First-principles data

- Hf2MoPd (space group P4/mmm): vdW-DF3-opt1 density of states within about 0.2 eV of the Fermi level 0.650 states/eV per atom, mean Fermi velocity 4.079 10⁵ m/s
- RhAgCu4 (space group F-43m): LAK volume 13.8 Å³ per atom
- Cu2Ga2Te3S (space group C2): HSE06 hybrid DFT calculated smallest direct gap 1.444 eV
- Mo2TiSi3 (space group Amm2): HSE06 hybrid DFT formation energy -0.44 eV per atom
- ordered Ta0.5Nb0.5Au5 (space group C2/m): r2SCAN meta-GGA density of states within about 0.4 eV of the Fermi level 0.648 states/eV per atom, highest zone-centre vibration of the computed cell 165.3 cm⁻¹, energy of mixing from NbAu5 and TaAu5 in the Cmmm structure -0.880 meV/atom
- Hg2STe (space group P-4m2), +1% biaxial strain in the (001) plane: CHGNet 0.3.0 (machine-learned potential) energy relative to the unstrained cell 0.251 meV/atom, mean in-plane stress, positive in tension 0.154 GPa
- Ba2PdPtTe2 (space group Pc): r2SCAN meta-GGA bulk modulus 60 GPa
- Cu2MgSiSeSTe2 (space group Cm): MACE-MPA-0 (machine-learned potential) shear modulus (Hill average) 18.86 GPa, Young's modulus (Hill average) 50.38 GPa, highest zone-centre vibration of the computed cell 385.6 cm⁻¹, energy of mixing from Cu2MgSiSe2Te2 and Cu2MgSiS2Te2 in the Fmm2 structure -0.894 meV/atom, Poisson's ratio (Hill average) 0.336, longitudinal speed of sound in a polycrystal 4.053 km/s
- Sr2H4SeS3 (space group Cm), uniaxial [001] strain of -3%: r²SCAN+D3(BJ) energy relative to the unstrained cell 1.184 meV/atom, uniaxial stress, positive in tension -0.521 GPa
- Ta2Nb2Au (space group C2/m): vdW-DF3-opt2 volume 17.8 Å³ per atom
- ReRuRhGe (space group F-43m): MACE-MPA-0 (machine-learned potential) (remark: without LO-TO splitting) highest zone-center phonon frequency 145 cm⁻¹
- Rb2MgCl2Br2 (space group I4/mmm): GGA-PBEsol (remark: without LO-TO splitting) highest zone-center phonon frequency 266 cm⁻¹
- HfIrAl (space group F-43m): HSE06 hybrid DFT calculated band gap 0.00 eV
- Cu2HgIn2S5 (space group Cm): GGA-PBEsol bulk modulus 72 GPa
- BaPtGa (space group P-6m2): DFT-LDA volume 24.9 Å³ per atom
- RbLiZnTe2 (space group P3m1): SevenNet-l3i5 (machine-learned potential) (remark: without LO-TO splitting) highest zone-center phonon frequency 297 cm⁻¹
- SnSi3CGe3 (space group Pm): r2SCAN meta-GGA formation energy 0.33 eV per atom
- ordered Cd0.75Hg0.25S (space group R3m): AM05 lowest optical phonon at the zone centre (negative if imaginary) 26.95 cm⁻¹
- RbAgSb2S4 (space group C2): HSE06 hybrid DFT lowest optical phonon at the zone centre (negative if imaginary) -57.85 cm⁻¹
- CaScCu2Ge2 (space group P-3m1): r2SCAN meta-GGA formation energy -0.62 eV per atom
- HfCuSn (space group P63mc): GGA-PBEsol formation energy -0.33 eV per atom
- InGaAs2 (space group Cm), +0.75% biaxial strain in the (001) plane: MACE-MPA-0 (machine-learned potential) energy relative to the unstrained cell 0.797 meV/atom, mean in-plane stress, positive in tension 0.632 GPa
- strontium zincate (space group R-3m), ε_biax = +1.2% in the (0001) plane: HSE06 hybrid DFT calculated band gap 3.78 eV [measured: SrZnO2 (Pnma): band gap = 3.95 eV (nanostructure, optical absorption edge)]
- LaPd2Ga3 (space group P6/mmm): OFR2 volume 17.9 Å³ per atom [measured: volume = 18.29 Å³/atom (diffraction)]
- InAlPSb (space group Pmm2), at 1 GPa: HSE06 hybrid DFT calculated band gap 0.92 eV
- TaRhCu2 (space group I-4m2): r2SCAN meta-GGA resistivity times mean free path, ρλ (in the basal plane) 21.20 10⁻¹⁶ Ω m², resistivity times mean free path, ρλ (along c) 33.62 10⁻¹⁶ Ω m²
- SrPtZn (space group P4/nmm): HSE06 hybrid DFT density of states within about 0.2 eV of the Fermi level 0.282 states/eV per atom
- YTiGe (space group P4/nmm), same cell size and shape as YZrGe: MS0 density of states within about 0.2 eV of the Fermi level 0.913 states/eV per atom
- Sr2CaGaN3 (space group P4/mmm): DFT-LDA lowest optical phonon at the zone centre (negative if imaginary) 76.37 cm⁻¹
- LaY3O4Br2I2 (space group I4mm): DFT-LDA hole mass (harmonic mean over directions) 0.810 m_e, energy of mixing from Y2O2BrI and La2O2BrI in the P4mm structure 5.557 meV/atom
- Ni5Al (space group Cmmm): MS-B86bl density of states within about 0.2 eV of the Fermi level 0.718 states/eV per atom, spin polarisation near the Fermi level -44.97 %, largest spin moment on one atom 0.485 μB
- ordered Cs1.5Li1.5As (space group R-3m): r²SCAN+D3(BJ)-ATM mean electron effective mass 0.23 electron masses